First-principles data

vdW-DF2 run on W3NbS3Se5 (P3m1) finished: average DOS within approximately ±0.4 eV of the Fermi level = 0.233 states/eV per atom
HSE06 run on Ga2ScYN4 (R3m), constrained to the YScIn2N4 lattice (remark: doubtful: a control may not isolate what it is meant to, or may not be quite as described) finished: calculated lowest direct band-gap energy E_dir = 1.897 eV
r2SCAN run on RaSr2Hg6As6 (P-31m), on the lattice of RaSr2Cd6As6 finished: average nearest-neighbour interatomic distance = 2.789 Å, mean distance d_avg of the 4 nearest atoms from the Hg site = 2.773 Å
PBEsol run on NiPtFe3V (Pmm2), P = 2.5 GPa (remark: doubtful) finished: net magnetic moment μ = 1.01 μB per atom
LDA run on In2KCsF6 (R3), biaxially strained by +0.8% in the (10-10) plane (remark: doubtful) finished: effective mass of electrons = 0.67 m0
HSE06 run on Al4InP2As3 (I-4m2) finished: elastic modulus C13 = 57.84 GPa, elastic modulus C33 = 115.4 GPa, elastic modulus C44 = 54.47 GPa, Poisson's ratio (Hill) = 0.267, Vickers hardness HV from an empirical formula = 6.476 GPa, longitudinal wave speed cL in a polycrystal = 6.040 km/s
r2SCAN run on CuInTe2 (Pmn21) finished: Voigt–Reuss–Hill shear modulus = 19.59 GPa, isotropic Young's modulus in the Voigt–Reuss–Hill (VRH) scheme = 51.62 GPa, energy difference ΔE with respect to the I-42d phase = 51.85 meV atom⁻¹, Poisson's ratio (Hill) = 0.317, longitudinal wave speed cL in a polycrystal = 3.520 km/s, vt (polycrystal) = 1.822 km/s; vs experimental value: CuInTe2 (I-42d): longitudinal speed of sound = 3.52 km/s (at room temperature, by ultrasonic pulse-echo, on a polycrystal), transverse speed of sound = 1.853 km/s (polycrystal, 295 K, ultrasonic pulse-echo); CuInTe2 (chalcopyrite, I-42d): Young's modulus = 64 GPa (ultrasound); CuInTe2 (I-42d): Poisson's ratio = 0.313
r2SCAN+rVV10 run on Ti2Rh2Co2ZnAl (P-4m2) finished: calculated VBM–CBM gap = 0.00 eV
PBEsol run on HgZn5Te6 (P1) finished: strong-absorption edge at α = 10 × 10⁴ cm⁻¹ = 1.652 eV, R at 589 nm = 48.34 %, RI at 589 nm = 5.045, RI at 193 nm = 1.055, optical constant k at λ = 193 nm = 2.146
HSE06 run on Cu6Rh2Mn (C2/m) finished: net magnetic moment μ = 0.53 μB per atom
HSE06 run on Ni2Sc2O7 (Fd-3m) finished: calculated lowest direct band-gap energy E_dir = 1.844 eV
PET-OMat-S (machine-learned potential) run on Hg2Zn6S6TeSe (Imm2), biaxially strained by +0.8% in the (001) plane finished: strain energy = 0.638 meV atom⁻¹, average in-plane stress (tensile positive) = 0.545 GPa
LDA run on IrTi5 (Cmmm) (remark: doubtful: it includes the strain energy of another functional's geometry) finished: formation enthalpy = -0.35 eV atom⁻¹
MS-B86bl run on Cu8Hg (I4/mmm) finished: calculated VBM–CBM gap = 0.00 eV
PET-OMAD-S (machine-learned potential) run on Sc5Ga3 (P63/mcm) finished: cell volume per atom = 20.3 Å³ per atom
GW (G0W0 from PBEsol) run on AlAuV2 (I4/mmm) (remark: doubtful) finished: mean Fermi velocity ⟨vF⟩ = 3.813 10⁵ m/s
HSE06 run on BaBi2O6 (C2/c) finished: calculated lowest direct band-gap energy E_dir = 2.464 eV; vs experimental value: BaBi2O6 (PbSb2O6 type, P-31m): band gap = 1.93 eV
BLYP run on Ca2MgO3 (Immm) finished: cell volume per atom = 13.0 Å³ per atom
r2SCAN+rVV10 run on W3MoS8 (Imm2) finished: hole effective mass (harmonic mean over directions) = 0.694 m0
PBEsol run on LiNbIrAl (P42/mmc) finished: calculated VBM–CBM gap = 0.00 eV
r2SCAN run on FeAu2In (Pmmm), +3% uniaxial strain along [100] finished: cell volume per atom = 17.4 Å³ per atom
MACE-MPA-0 (machine-learned potential) run on VMo5ZrN7 (R3m) (remark: without LO-TO splitting) finished: highest Γ-point phonon frequency = 489 cm^-1
HSE06 run on Ni3PtFe (Imm2) (remark: doubtful: it includes the strain energy of another functional's geometry) finished: formation enthalpy = -0.21 eV atom⁻¹
r2SCAN run on SnIn3Co2Cu2 (Pmm2), constrained to the Cu2Au2In3Sn lattice (remark: doubtful: the result may have an error that comes from the set-up or the analysis) finished: mean radius of the first coordination shell around the cobalt site = 2.859 Å
SevenNet-0 (machine-learned potential) run on VFe2C (Pna21) finished: cell volume per atom = 10.0 Å³ per atom
PBEsol run on Ga4Sb4P5As3 (Pmm2), constrained to the Ga4Al4P5As3 lattice finished: average DOS within approximately ±0.4 eV of the Fermi level = 0.425 states/eV per atom
PBEsol run on antifluorite Mg2Ge (Fm-3m) (remark: doubtful: the gap is so narrow that the bands may be crossed or inverted) finished: calculated VBM–CBM gap = 0.08 eV; vs experimental value: band gap = 0.74 eV (extrapolated to 0 K)
HSE06 run on Ir10NbZr (C2/m) finished: average DOS within approximately ±0.4 eV of the Fermi level = 0.515 states/eV per atom
r2SCAN run on Ta5TiGe3 (R3) finished: cell volume per atom = 17.9 Å³ per atom
SevenNet-0+D3(BJ) (machine-learned potential) run on Si2H2Cl4 (P21/c) finished: cell volume per atom = 22.7 Å³ per atom
MS-PBEl run on Ni3Ir3Hf2 (Pmmm), (010)-plane biaxial strain: +1.5%, cell clamped out of plane finished: average DOS within approximately ±0.2 eV of the Fermi level = 0.838 states/eV per atom
rVV10+U run on MnLaSbO6 (P312) finished: effective mass of electrons = 1.56 m0